Al4 Ga2 N5 P1 (space group P3m1, no. 156), (11-20) plane strained biaxially by +1.5% by AM05 => density of states within about 0.4 eV of the Fermi level 0.071 states/eV per atom
Hf1 O4 Sn1 (space group Pmmm, no. 47), at the lattice parameters of SnGeO4 by HSE => lowest optical phonon at the zone centre (negative if imaginary) -151.6 cm⁻¹
antiperovskite K3OI by PBEsol+D4 => volume 29 Å³ per atom [lab value: volume 29.49 Å³/atom (diffraction)]
Al6 As2 P1 Sb3 (space group P3m1, no. 156), (0001) plane strained biaxially by +0.75% by HSE => calculated smallest direct gap 0.941 eV
SrPd2SnP (space group I4mm) by HSE => lowest optical phonon at the zone centre (negative if imaginary) 14.34 cm⁻¹
C4 Nb1 V4 (space group I4/m, no. 87) by PET-OMAD-S (machine-learned potential) (remark: without LO-TO splitting) => top optical phonon 712 cm⁻¹
cubic Mn2FeGa by HSE12 (remark: doubtful) => volume 16 Å³ per atom
Cd1 Cs1 Li1 S2 (space group P3m1, no. 156) by r²SCAN => volume 26 Å³ per atom
Ca1 Rh4 Sn4 Sr1 (space group Cmmm, no. 65) by HSE12s => calculated band gap 0.0 eV
At5 I3 Pb4 (space group Cm, no. 8) by HSE (remark: doubtful: it includes the strain energy of another functional's geometry) => energy of mixing from PbAt2 and PbI2 in the P63mc structure 0.505 meV/atom
D019 WCo3 (space group P63/mmc) by HSEsol (remark: doubtful; without LO-TO splitting) => top optical phonon 337 cm⁻¹
I1 Li1 Pb1 Se1 (space group R3m, no. 160) by PET-MAD-S 1.6 (machine-learned potential) => energy of formation -1.1 eV per atom